Computed values

| crystal | space group | system | theory | remark | result | experiment |
|---|---|---|---|---|---|---|
| WVGe2Si2 | Cm | - | PBEsol | - | bulk modulus 187 GPa | - |
| Hf2RuCu | Fm-3m, cubic | -0.8% uniaxial strain along [110] | r²SCAN | - | volume 17 Å³ per atom | - |
| Pd | Fm-3m | +0.75% biaxial strain in the (111) plane | LDA | - | density of states within about 0.2 eV of the Fermi level 2.275 states/eV per atom; mean Fermi velocity 2.888 10⁵ m/s; Drude plasma energy (mean over directions) 7.266 eV; Drude plasma energy (in the basal plane) 7.168 eV; Drude plasma energy (along c) 7.460 eV; resistivity times mean free path, ρλ (mean over directions) 4.069 10⁻¹⁶ Ω m² | unstrained Pd (Fm-3m): plasma energy 5.46 eV (Drude fit by eye to infrared optical constants), plasma energy 6.5 eV (crystalline, Drude fit) |
| Cr3Si | Fm-3m, cubic | - | PBEsol | - | volume 11 Å³ per atom | Cr3Si (Pm-3n): volume 11.81 Å³/atom (diffraction) |
| Ta3Nb3CN2 | P3m1 | - | r²SCAN | - | resistivity from phonons at 300 K (in the basal plane) 31.01 μΩ cm; resistivity from phonons at 300 K (along c) 29.91 μΩ cm; electron-phonon coupling constant λ 0.661; electrons' mean free path at 300 K 4.219 nm | - |
| Cu2GaBTe4 | I-4, tetragonal | - | PBEsol | doubtful | static permittivity 14 | - |
| NbHfCN | I-4m2, tetragonal | - | HSE06 | - | computed band gap 0.0 eV | - |
| MoRu5 | P-62m, hexagonal | - | WC | - | volume 14 Å³ per atom | - |
| SnCO2Cl | C2/m, monoclinic | - | PBEsol | - | static permittivity 14 | - |
| Sb3Al2N5 | I-4m2, tetragonal | - | r²SCAN | - | volume 15 Å³ per atom | - |
| LaSc3 | P-6m2, hexagonal | - | HSE06 | - | bulk modulus 45 GPa | - |
| In2Al2P3Sb | R3m, rhombohedral | +2% biaxial strain in the (11-20) plane, other dimensions held | HSE06 | - | lowest optical phonon at the zone centre (negative if imaginary) 48.13 cm⁻¹ | - |